Calculated properties

Compound & Space group & System & Method & Remark & Volume [Å³ per atom] & measured \\
\hline
A15 Nb$_{3}$Te & - & - & r2SCAN meta-GGA & - & 18.3 & - \\
Te4Sb3AsBr4 & Cm & - & PET-MAD-S 1.6+D3(BJ) (machine-learned potential) & - & 32.9 & - \\
antiperovskite manganese copper nitride & Pm-3m & - & BEEF-vdW & not the ground state & 12.0 & - \\
rhombohedral HfAs (hafnium arsenide) & R3m & - & OFR2 & - & 19.4 & - \\
ZrHfGe2Sb2 & P4mm & - & HSE06 hybrid DFT & - & 20.7 & - \\
SrAl2O4 & Pnma & at 5 GPa & SevenNet-0 (machine-learned potential) & - & 10.2 & SrAl2O4 (P21) at ambient pressure: volume = 13.71 Å³/atom (diffraction) \\
ordered BiSbSe0.5S0.5Te2 & No. 10 & - & PET-OMat-S+D3(BJ) (machine-learned potential) & - & 30.3 & - \\
rhombohedral Na$_{2}$InYI$_{6}$ (sodium indium yttrium iodide) & R3 & - & PET-OMAD-S (machine-learned potential) & - & 39.8 & - \\
cubic BNbO$_{4}$ & F-43m & - & MS0 & - & 18.1 & BNbO4 (I41/amd): volume = 8.81 Å³/atom (diffraction) \\
orthorhombic YTeBr & Pmmn & (001) in-plane biaxial strain of -1% & HSE06+D3 & - & 34.9 & - \\
rhombohedral Zr-Zn-Al compound Zr$_{2}$ZnAl$_{3}$ & R-3m & - & HSE06 hybrid DFT & - & 17.3 & - \\
tetragonal Rh-Pt-Sn compound Rh$_{2}$PtSn & P4/mmm & - & HSE06 hybrid DFT & - & 15.3 & - \\
tetragonal ordered HgTe$_{0.5}$S$_{0.5}$ & P-4m2 & - & Stillinger-Weber (force field) & - & 29.1 & - \\
tetragonal Nb-Ni-Cu compound NbNi$_{2}$Cu & P4/mmm & - & PET-OMat-S (machine-learned potential) & - & 13.0 & - \\
monoclinic RbNa$_{2}$SbSeS$_{3}$ & Cm & - & DFT (PBEsol) & - & 27.8 & - \\
monoclinic Sc$_{3}$S$_{4}$ (scandium sulfide) & C2/m & - & SevenNet-l3i5 (machine-learned potential) & - & 20.5 & - \\